{"formula": "SnHfSSe3", "case": "two-dimensional (2D) nanosheet, biaxial in-plane strain ε = +1.5%", "xc": "PBE", "remark": "doubtful: the gap is so narrow that the bands may be crossed or inverted", "computed VBM–CBM gap [eV]": 0.12}
{"formula": "Cr2YRbO6", "sg": "P4/mmm, no. 123", "case": "uniaxial [100] strain of -3.6%, laterally clamped", "xc": "HSEsol", "total magnetic moment per atom [μ_B/atom]": 0.40}
{"formula": "BiCuO3", "sg": "R-3c, no. 167", "xc": "PBE", "V/N [Å³ per atom]": 13.7}
{"formula": "TiNaKF6", "sg": "F-43m, no. 216", "xc": "PBE", "wavenumber of the lowest-lying optical phonon at the Brillouin zone centre (negative if imaginary) [cm^-1]": 17.81, "mean electronic dielectric constant ε_∞": 2.058}
{"formula": "Zr2SSe2Te", "sg": "P3m1", "case": "-2% uniaxial strain along [1-100]", "xc": "PBE+D3(BJ)", "computed VBM–CBM gap [eV]": 0.00}
{"formula": "Li3SbTe4", "sg": "I-42m, no. 121", "xc": "PBE", "ΔH_f [eV per atom]": -0.53}
{"formula": "TiPbO3", "sg": "I4/mcm, no. 140", "xc": "CHGNet 0.3.0 (machine-learned potential)", "V/N [Å³ per atom]": 12.5, "lab value": "TiPbO3 (P4mm): volume = 12.68 Å³/atom (298 K, diffraction)"}
{"formula": "CaPb3", "sg": "Pm-3m", "xc": "LDA", "remark": "doubtful", "density of states within about 0.2 eV of the Fermi energy [states/eV per atom]": 0.472, "average electron speed at the Fermi level [10⁵ m/s]": 4.884}
{"formula": "Mo2W", "sg": "P-3m1, no. 164", "case": "uniaxial [0001] strain of +2.4%, laterally clamped", "xc": "PET-OMAD-S (machine-learned potential)", "strain energy per atom [meV atom⁻¹]": 10.32, "uniaxial stress (tension positive) [GPa]": 8.590}
{"formula": "SeS2", "sg": "C2, no. 5", "xc": "HSE06@PBE", "computed VBM–CBM gap [eV]": 2.14}
{"formula": "Ni5Pt2IrSi8", "sg": "Pm, no. 6", "case": "under biaxial strain of -1.2% in the (001) plane", "xc": "PET-MAD-S 1.6 (machine-learned potential)", "strain energy per atom [meV atom⁻¹]": 4.014, "mean in-plane stress σ_∥ (positive = tensile) [GPa]": -4.175}
{"formula": "Sn2YKO6", "sg": "Fm-3m, no. 225", "xc": "PBEsol", "bulk modulus B_0 [GPa]": 168}